TiW2Ta2 in Cm, -2.4% uniaxial strain along [001] | PBE | atomic volume: 16.9 Å3/atom
Zr₂TiO₆ in Immm | rigid-ion Morse (force field) | atomic volume: 10.7 Å3/atom
scandium niobate (ScNbO₄) in Cmmm, uniaxial [010] strain of +1.5% | PET-OMat-S (machine-learned potential) | atomic volume: 12.4 Å3/atom
NaMnSb in P4/nmm, uniaxial [110] strain of -1% | CHGNet 0.3.0 (machine-learned potential) | atomic volume: 24.2 Å3/atom
omega-phase titanium | r2SCAN | atomic volume: 17.0 Å3/atom; vs measured: Ti (P63/mmc): volume 17.64 Å³/atom (diffraction)
Hf₃Zr₂S₅Te₅ in P3m1, +0.5% (0001) biaxial strain | r2SCAN+D3(BJ) | atomic volume: 26.6 Å3/atom
NaGeI₃ in R3m | PBEsol | atomic volume: 40.5 Å3/atom
Pt₃TeSe₅ in Cm, +1.6% (010) biaxial strain | PBE+D3(BJ) | atomic volume: 21.0 Å3/atom
γ-lithium arsenate in Pnma, -1.5% (001) biaxial strain | SevenNet-0+D3(BJ) (machine-learned potential) | atomic volume: 10.6 Å3/atom
Ge7C in P3m1 | MACE-MPA-0 (machine-learned potential) | atomic volume: 20.7 Å3/atom
Fe₂CoNi in P4/mmm | PBEsol | atomic volume: 10.8 Å3/atom
GeSiCSn in Pmm2 | PET-OMat-S (machine-learned potential) | atomic volume: 18.8 Å3/atom
Zr₂Ta in P3m1 | r2SCAN+rVV10 | atomic volume: 21.1 Å3/atom
Cd₅Be₃Te₈ in Cm | PET-OMAD-S (machine-learned potential) | atomic volume: 29.1 Å3/atom
HfSSe in P3m1, +3% biaxial strain in the (0001) plane | r2SCAN+D3(BJ)-ATM | atomic volume: 25.1 Å3/atom
V₇TlO₁₂ in C2/m | PBE+U | atomic volume: 11.0 Å3/atom